First-principles data

Li2PbTa2O7 (I4/mmm, no. 139)
functional: SevenNet-0 (machine-learned potential)
shear modulus (Hill average): 68.36 GPa
Young's modulus (Hill average): 169.6 GPa
elastic constant C11: 310.1 GPa
elastic constant C12: 95.86 GPa
elastic constant C13: 67.30 GPa
elastic constant C33: 91.12 GPa

CdIn4As4Te (R3m, no. 160)
functional: MACE-MPA-0 (machine-learned potential)
lowest optical phonon at the zone centre (negative if imaginary): 22.84 cm⁻¹

Fe5NiO8 (R-3m, no. 166), under biaxial strain of +1% in the (0001) plane, other dimensions fixed
functional: PBE
remark: not the ground state; doubtful
density of states within about 0.4 eV of the Fermi level: 1.041 states/eV per atom
energy relative to the unstrained cell: 2.439 meV/atom

tetragonal strontium zirconate (I4/mcm, no. 140)
functional: PBEsol
volume: 14.0 Å³/atom
expt.: SrZrO3 (Pnma): volume 13.79 Å³/atom (diffraction)

TaVSe5 (Pm, no. 6), under biaxial strain of +2% in the (001) plane
functional: PBE+D3(BJ)
energy relative to the unstrained cell: 2.122 meV/atom
mean in-plane stress, positive in tension: 0.606 GPa

Cu4TiS4 (I-42m, no. 121), under biaxial strain of -1.5% in the (001) plane
functional: PBEsol
volume: 16.5 Å³/atom

rutile GeO2 (P42/mnm)
functional: PW91
remark: without LO-TO splitting
highest zone-center phonon frequency: 777 cm-1
expt.: highest zone-centre phonon 873 cm⁻¹ (rutile-type, 300 K, micro-Raman spectroscopy)

YPb2TaO6 (P4/mmm, no. 123), at p = 12 GPa
functional: HSE06@PBE
calculated band gap: 3.16 eV

Fe2Pt2PdNi (Cm), +1.2% uniaxial strain along [100]
functional: LDA
volume: 12.9 Å³/atom

CsI (Fm-3m), +3% biaxial strain in the (001) plane, other dimensions held
functional: PBE
remark: without LO-TO splitting
highest zone-center phonon frequency: 55 cm-1
expt.: unstrained CsI (Pm-3m): highest zone-centre phonon 63.7 cm⁻¹ (give or take 1.7)

HgZnSSe (P3m1, no. 156), under biaxial strain of -0.8% in the (0001) plane
functional: PET-MAD-S 1.6 (machine-learned potential)
remark: without LO-TO splitting
highest zone-center phonon frequency: 310 cm-1

ZrS2 (Pca21)
functional: GFN1-xTB (tight binding)
volume: 20.4 Å³/atom

MgZnO2 (P3m1, no. 156)
functional: SevenNet-l3i5+D3(BJ) (machine-learned potential)
volume: 12.0 Å³/atom

rhombohedral indium monoselenide
functional: PBE+D3(BJ)
density: 5.492 g/cm³
mean distance to the nearest neighbour: 2.661 Å
lattice constant a: 4.037 Å
lattice constant c: 24.90 Å
shortest distance from In to another atom: 2.660 Å
expt.: density 5.53 g/cm³ (rhombohedral), a = 4.001 Å (γ, single crystal)

Ta5Ge3 (I4/mcm, no. 140), under biaxial strain of +1% in the (001) plane
functional: PET-OMAD-S (machine-learned potential)
volume: 16.4 Å³/atom

TaMoO4 (P2_1/c, no. 14)
functional: r2SCAN
density of states within about 0.4 eV of the Fermi level: 0.127 states/eV per atom
spin polarisation near the Fermi level: 51.30 %
largest spin moment on one atom: 2.419 μB